DFT results

compound & space group & system & observed & method & remark & result \\
\hline
BN & F-43m & - & bulk modulus = 382 GPa (zincblende, angle-dispersive XRD) & r2SCAN meta-GGA & - & B0 389 GPa \\
lacunar spinel GaMo4S8 & No. 216 & r²SCAN-relaxed geometry & - & B3LYP & - & computed E_gap 1.27 eV \\
Ba3MgSb2O9 & P63/mmc & - & - & BLYP & - & computed Eg^dir 2.48 eV \\
BIBO (BiB3O6) & - & - & static permittivity = 12 (α, single crystal, 298 K, eps11 component, constant stress, impedance method) & BLYP & it relaxed far from the starting structure & ε(0) 8.2 \\
PbCl2-type SnCl2 & - & - & volume = 26.49 Å³/atom (diffraction) & r2SCANh & - & volume per atom 28.1 A^3/atom \\
Pb2O3 & No. 14 & - & - & revPBE+D3 & - & unit-cell parameter a 7.626 angstrom; b 5.708 angstrom; unit cell dimension c 7.875 angstrom; beta 112.95 degrees \\
MAX-phase Ti2GeC & - & - & - & HSE06 hybrid DFT & - & volume per atom 13.1 A^3/atom \\
galaxite (MnAl2O4) & - & - & - & BEEF-vdW & in its own antiferromagnetic order & magnetic moment per atom 0.00 μB per atom \\
Ni2SiO4 & Fd-3m & - & bulk modulus = 223 GPa (γ (spinel), isothermal, Birch-Murnaghan fit with K' fixed at 4, static compression) & RPBE & - & B0 180 GPa \\
rutile-type MnF2 & - & structure from r2SCAN with a Hubbard U correction & electronic permittivity = 2.25 (rutile, single crystal, along c, infrared reflectivity) & r2SCAN+U with independent particles and G0W0's gap & - & optical dielectric constant 2.15 \\
wulfenite (PbMoO4) & No. 88 & - & shear modulus = 24 GPa, Young's modulus = 66 GPa, Poisson's ratio = 0.35, C11 = 107.2 GPa (single crystal), C12 = 68 GPa (wulfenite, 298 K), C13 = 50.7 GPa (single crystal, 293 K) & PBE+D3 & D3 may have made this false & modulus of elasticity in shear (isotropic) 24.9 GPa; orientation-averaged Young's modulus 66.3 GPa; Poisson's ratio (polycrystalline average) 0.330; elastic stiffness coefficient c11 101 GPa; elastic stiffness coefficient c12 60.1 GPa; elastic stiffness coefficient c13 45.7 GPa \\
post-perovskite CaIrO3 & - & - & a = 3.147, b = 9.866, c = 7.302 Å (diffraction, on the paper's own axes) & MS2 & - & unit-cell parameter a 3.169 angstrom; b 9.771 angstrom; unit cell dimension c 7.283 angstrom \\